DFT results

Ba2GaNbO6 (space group P4/mmm), -2.4% uniaxial strain along [100] by GGA-PBEsol (remark: without LO-TO splitting) → highest Γ-point phonon frequency 676 cm-1
Al3Co4Ti (space group P4/mmm, no. 123), ε_biax = -2.4% in the (110) plane by r²SCAN → average volume per atom 11.3 A^3/atom
Al2Co3Fe (space group P4/mmm, no. 123) by GGA-PBEsol → Voigt-Reuss-Hill Poisson ratio ν_VRH 0.269, longitudinal wave speed cL in a polycrystal 6.974 km/s, transverse sound velocity vt of the polycrystalline aggregate 3.920 km/s, Debye temperature derived from elastic moduli 580.1 K
Al2Ga5P3Sb4 (space group R3m, no. 160) by r²SCAN → unit cell dimension a 4.142 Å, unit-cell parameter c 71.06 Å, density 4.636 g/cm³, average nearest-neighbor distance ⟨dNN⟩ 2.479 Å
Ca2N2S (space group C2/c, no. 15) by SevenNet-0 (machine-learned potential) (remark: doubtful; without LO-TO splitting) → highest Γ-point phonon frequency 1451 cm-1
KRb2NF6 (space group Fm-3m, no. 225) by SCAN+rVV10 → ΔEf -1.79 eV/atom
Ti3Y5N8 (space group R-3m, no. 166) by HSE → ΔEf -1.69 eV/atom
C10H9N3 (space group P-1), at 1 GPa by HSE06+D3 → computed direct band gap 3.612 eV, hole effective mass mh* harmonically averaged over directions 2.637 m_0
TiVGe2 (space group Pmm2) by DFT-LDA → computed VBM–CBM gap 0.00 eV
Ti8Ge (space group I4/mmm) by r²SCAN → ΔEf -0.17 eV/atom
SnFeAg2S4 (space group Fmm2, no. 42) by SevenNet-0 (machine-learned potential) → average volume per atom 23.1 A^3/atom; vs experiment: SnFeAg2S4 (I-42m): volume = 22.57 Å³/atom (diffraction)
nevskite (bismuth monoselenide) (space group P-3m1, no. 164), uniaxial strain ε = +1.5% along [1-100] by r2SCAN+D3(BJ) → average volume per atom 30.1 A^3/atom; vs experiment: unstrained BiSe (Fm-3m): volume = 26.87 Å³/atom (diffraction)